trigonal CuAg in P3m1 was studied in EAM (force field), where its volume equals 15 Å^3/atom.

Within PBEsol, tetragonal WNbO4 in P-421m is found to have a volume of 11 Å^3/atom.

orthorhombic CdAgCu in Cmcm was studied in PBE, where its volume equals 17 Å^3/atom.

Within PBE, SnPb2CdZnSe5 in Cm is found to have a volume of 27 Å^3/atom.

rock-salt chromium mononitride was studied in PBEsol (remark: not the ground state), where its volume equals 8 Å^3/atom. As measured, CrN (Fm-3m) has a volume of 8.92 Å³/atom (diffraction).

orthorhombic ordered Ta1.5Nb1.5Sn in Pmm2 was studied in PBE, where its volume equals 19 Å^3/atom.

Within r2SCAN+D4, Li3Al2GaO6 in C2/m is found to have a volume of 8 Å^3/atom.

Within PBEsol, spinel cadmium indium sulfide is found to have a volume of 23 Å^3/atom. Experiment gives it a volume of 22.48 Å³/atom (diffraction).

Within MACE-MPA-0 (machine-learned potential), orthorhombic NbRuO4 in Cmmm is found to have a volume of 12 Å^3/atom.

orthorhombic Ti3SrBa2O9 in Cmmm was studied in r²SCAN, where its volume equals 13 Å^3/atom.

Al4Sb3As in P-43m was studied in r²SCAN, where its volume equals 28 Å^3/atom.

triclinic Nb3Ta3P4N2 in P1 was studied in LDA, where its volume equals 14 Å^3/atom.

hexagonal Co3Ir in P-6m2 was studied in PBE, where its volume equals 12 Å^3/atom.

Within PET-OMAD-S (machine-learned potential), rhombohedral VSiC2 in R3m is found to have a volume of 11 Å^3/atom.

Within r2SCAN+D3(BJ)-ATM, antifluorite dipotassium oxide in Fm-3m is found to have a volume of 21 Å^3/atom. As measured, it has a volume of 22.22 Å³/atom (diffraction).

LaCuOSe in P4/nmm was studied in SevenNet-0 (machine-learned potential), where its volume equals 18 Å^3/atom. In the lab, it shows a volume of 18.19 Å³/atom (diffraction).